| Formula | Space group | Case | measured | Theory | Result |
|---|---|---|---|---|---|
| Bi2O3 | Pnnm | no spin | Bi2O3 (P-421c): volume 16.88 Å³/atom (diffraction) | r²SCAN | volume per atom 19.2 A^3/atom |
| tetragonal Bi₂Cr₂Ca | I4/mmm | - | - | r²SCAN | ΔH_f -0.20 eV per atom |